Computed values

Q: What does PBEsol give for Au₂AgCu₂Sn₂ (#12)?
A: The calculated band-gap energy is 0.00 eV.

Task: estimate the TASK result for Fe₂Pd₃Ni₃ (#6) (-0.75% biaxial strain in the (001) plane).
Answer: DOS near EF (about ±0.2 eV) 0.867 states/eV per atom, spin polarisation in the vicinity of the Fermi level -71.42 % and maximum spin magnetic moment on a single atom 3.128 μ_B

Q: What does DSH give for ScCl₃ (#59) (on the lattice of YCl3)?
A: The strong-absorption onset (α = 10 μm⁻¹) is 6.928 eV, the reflectance R at λ = 589 nm is 7.240 %, the RI at 589 nm is 1.736, the absorption index k at 589 nm is 0.000, the RI at 193 nm is 2.156 and the absorption index k at 193 nm is 0.005.

Task: estimate the PBEsol+D3(BJ) result for K₃AlF₆ (#148).
Answer: lowest optical phonon frequency at Γ (imaginary shown as negative) 50.86 cm-1

Q: What does DD-r²SCANH give for FrCrSe₂ (#166)?
A: The maximum spin magnetic moment on a single atom is 3.233 μ_B.

Task: estimate the r2SCAN result for Y₂TiIrSi₂ (#115).
Answer: density 6.764 g cm⁻³, average distance from each atom to its closest neighbor 2.696 Å, unit-cell parameter a 3.991 Å and avg. NN distance at the Ir site (8 neighbors) 2.694 Å

Task: estimate the HSEsol result for Ba₂Mg₆Si₂Ge (#46) (remark: doubtful: it includes the strain energy of another functional's geometry).
Answer: energy per atom referenced to the Amm2 atomic arrangement 0.037 meV per atom

Q: What does PBEsol give for RbKPb₂As₂ (#156)?
A: The CBM effective mass is 0.56 mₑ.

Q: What does LDA give for Ta₄SnC₂S (#187)?
A: The DOS near EF (about ±0.2 eV) is 0.388 states/eV per atom.

Task: estimate the rVV10 result for Ni₃Cu₆Sn₂Bi (#156).
Answer: DOS near EF (about ±0.4 eV) 0.406 states/eV per atom

Q: What does TASK give for Sn4H8N2S2 (C2/c)?
A: The calculated band-gap energy is 2.57 eV.

In experiments on CuTi (P4/mmm), the volume is 14.08 Å³/atom (diffraction).
Task: estimate the PET-OMat-S (machine-learned potential) result for B2 CuTi (#221).
Answer: mean atomic volume 14.6 Å3/atom

Q: What does r2SCAN give for V₃Mn₃Sb₂ (#155)?
A: The calculated band-gap energy is 0.00 eV.

Task: estimate the PBEsol result for NiIn₂O₄ (#74).
Answer: net spin moment 0.28 μB/atom

Q: What does r²SCAN+D3(BJ) give for C₃H₃BrN₂O₃ (#11) (-0.5% biaxial strain in the (100) plane)?
A: The mean atomic volume is 11.7 Å3/atom.

Q: What does PBEsol give for Li₂MgCdBi₂ (#115)?
A: The elastic stiffness coefficient c44 is 23.30 GPa, the νH is 0.264, the longitudinal wave velocity of the polycrystalline aggregate is 3.188 km s⁻¹, the shear sound speed (polycrystalline) is 1.806 km s⁻¹ and the θD^el is 201.9 K.